With HSE06, we obtain for a neutral Pd vacancy in K2PdF4 (P4/mmm) (28-atom cell) (remark: doubtful) a calculated max. energy gap near EF of 2.335 eV.
With DD-RSH-CAM, we obtain for anatase TiO₂ a calculated max. energy gap near EF of 4.743 eV and a calculated highest occupied to lowest unoccupied eigenvalue gap of 4.743 eV. Measurements on TiO2 (I41/amd) find a band gap of 3.2 eV (anatase).
With HSE06, we obtain for neutral V_As (site 3 of 4) in monoclinic In₄GaPAs₄ (Cm) (calculated in a cell of 30 atoms) a calculated max. energy gap near EF of 1.074 eV and a calculated highest occupied to lowest unoccupied eigenvalue gap of 0.000 eV.
Calculations on S_O (next to 5 Ca and 1 Mg) in orthorhombic calcium magnesium oxide Ca₃MgO₄ (Cmmm) (1/16 substitution) with B3PW91 yield a calculated max. energy gap near EF of 5.354 eV and a calculated highest occupied to lowest unoccupied eigenvalue gap of 5.354 eV.